{"formula": "Al2ZnSe4", "sg": "I-42m", "case": "(101) slab, t_film = 14.6 Å", "xc": "HSE06", "mean nearest-neighbour distance [angstrom]": 2.364, "film thickness (nucleus to nucleus) [angstrom]": 13.86, "shortest nearest-neighbor distance [angstrom]": 2.256}
{"formula": "Li3AgCd2Ge2Se6Te2", "sg": "P1", "xc": "r2SCAN", "heat of formation [eV atom⁻¹]": -0.69}
{"formula": "SrPo", "sg": "Fm-3m", "case": "Se substituting for Po, 1 in 16", "xc": "LDA", "calculated widest DOS gap near the Fermi level EF [eV]": 1.466, "calculated occupied-unoccupied gap [eV]": 1.466}
{"formula": "gamma-Mg2GeO4", "case": "point defect C_O, 1 of 32 replaced", "xc": "WC", "calculated widest DOS gap near the Fermi level EF [eV]": 1.871, "calculated occupied-unoccupied gap [eV]": 1.871, "experiment": "Mg2GeO4 (spinel, Fd-3m): optical gap = 5.1 eV (film, spectroscopic ellipsometry)"}
{"formula": "Mo2SeTe3", "sg": "Pm", "case": "ultrathin sheet, 1 layer thick", "xc": "HSE06+D3(BJ)", "N(E) within ~0.2 eV of EF [states/eV per atom]": 0.138}
{"formula": "Sr2P", "sg": "Fd-3m", "case": "(001) slab, t_film = 12.5 Å", "xc": "MACE-MPA-0 (machine-learned potential)", "E_surf [J/m²]": 0.36}
{"formula": "Zn3PtRhIrY3", "sg": "P3", "case": "neutral point defect Vac_Y, pure-element reservoirs, 27-atom supercell", "xc": "optB88-vdW", "remark": "doubtful: it includes the strain energy of another functional's geometry", "defect formation enthalpy ΔHf [eV]": 3.62}
{"formula": "tetragonal GeP", "xc": "HSE06", "N(E) within ~0.4 eV of EF [states/eV per atom]": 0.215}
{"formula": "Cd2HgSeTe2", "sg": "Cm", "case": "N substituting for Se, 1 in 6", "xc": "PBEsol", "calculated occupied-unoccupied gap [eV]": 0.000}
{"formula": "AuZnPt2", "sg": "C2/c", "xc": "HSE06", "heat of formation [eV atom⁻¹]": -0.28}
{"formula": "ZnNaRbS2", "sg": "C2/c", "xc": "SOGGA", "V/N [Å³ per atom]": 24.8}
{"formula": "δ-Cr", "xc": "ADP (force field)", "V/N [Å³ per atom]": 13.3, "experiment": "Cr (Im-3m): volume = 11.99 Å³/atom (diffraction)"}
{"formula": "PbCd2STe2", "sg": "P3m1", "case": "(11-20) surface, 11.7 Å film", "xc": "MACE-MPA-0 (machine-learned potential)", "E_surf [J/m²]": 0.16}
{"formula": "In2CuNi2", "sg": "P-3m1", "case": "(10-10) slab, t_film = 3.6 Å", "xc": "HSE06", "remark": "doubtful: it includes the strain energy of another functional's geometry", "E_surf [J/m²]": 1.40}
{"formula": "Ta3NbCo8", "sg": "P-4m2", "case": "neutral Nb-on-Ta antisite (next to 12 Co and 4 Ta), 24-atom cell, from the pure elements", "xc": "N12", "remark": "doubtful: it includes the strain energy of another functional's geometry", "defect formation enthalpy ΔHf [eV]": 0.15}
{"formula": "Ag2MnSbSe4", "sg": "Pmn21", "case": "neutral Sb vacancy, 32-atom cell, from the pure elements", "xc": "PET-OMat-S (machine-learned potential)", "defect formation enthalpy ΔHf [eV]": 1.55}
{"formula": "AlNi9Ta2", "sg": "P4/mmm", "xc": "SG4", "N(E) within ~0.4 eV of EF [states/eV per atom]": 0.846}
{"formula": "AgAu3", "sg": "Cmmm", "case": "point defect Cu_Ag, 1 of 8 replaced", "xc": "PBEsol", "ΔE_sub [eV]": 0.22}
{"formula": "IrTaSi", "sg": "Pnma", "case": "neutral point defect Ir_Si, supercell of 24 atoms", "xc": "BLYP", "N(E) within ~0.4 eV of EF [states/eV per atom]": 0.411}
{"formula": "B11 AgTi", "case": "(101) slab, t_film = 8.1 Å", "xc": "HSE06", "WF [eV]": 4.09}
{"formula": "Sr4As3PF4", "sg": "Cm", "xc": "r2SCAN", "V/N [Å³ per atom]": 20.4}
{"formula": "CuPd3SrB", "sg": "P6/mmm", "case": "point defect In_Pd, 1 of 18 replaced", "xc": "SevenNet-0 (machine-learned potential)", "ΔE_sub [eV]": 0.85}
{"formula": "LaCoPoO6", "sg": "P312", "case": "(11-20) surface, 10.4 Å film", "xc": "PBEsol", "highest spin magnetic moment among all atomic sites [μ_B]": 1.174}
{"formula": "Pt4Ca3Si2", "sg": "C2/m", "case": "point defect Ga_Si, 1 of 6 replaced", "xc": "r2SCAN", "ΔE_sub [eV]": 0.25}